At the HSE06 level, a free-standing 2D crystal of tetradymite-type Sb2SeTe2 (2 layers) shows a calculated smallest direct gap of 0.654 eV. In experiments on bulk Sb2SeTe2 (R-3m), the band gap is 0.34 eV (296 K, optical transmission).
At the r²SCAN+D3(BJ) level, a free-standing 2D crystal of ordered HfSnS1.5Se2.5 (Cm, monoclinic) (1 layer) shows an ionization energy of 6.3 eV.
At the rigid-ion Morse (force field) level, ScAl3O6 (R3, rhombohedral) shows a bulk modulus of 249 GPa.
According to r²SCAN, the neutral V_{Sr} defect in SrAl2Si2 (P-3m1, trigonal) (30-atom cell) has a density of states within about 0.4 eV of the Fermi level of 0.224 states/eV per atom.
According to PBE, TaAl12 (Im-3, cubic) has a lattice constant a of 7.669 Å, a density of 3.716 g/cm³, a mean distance to the nearest neighbour of 2.779 Å and a shortest distance between two atoms of 2.779 Å.
According to SevenNet-l3i5 (machine-learned potential), PtNi2Cu2Al5 (P3m1, trigonal) has a volume of 14 Å³ per atom.
At the PBE level, the neutral V_{O} defect in cubic SrTiO3 (40-atom cell) shows a mean outward shift of the defect site's first shell of neighbours of 0.083 Å and a largest shift of a host atom of 0.108 Å.
According to PBE, a (10-10)-oriented surface of Re2N (P63/mmc, hexagonal) (5.0 Å film) has a surface energy of 1.7 J/m².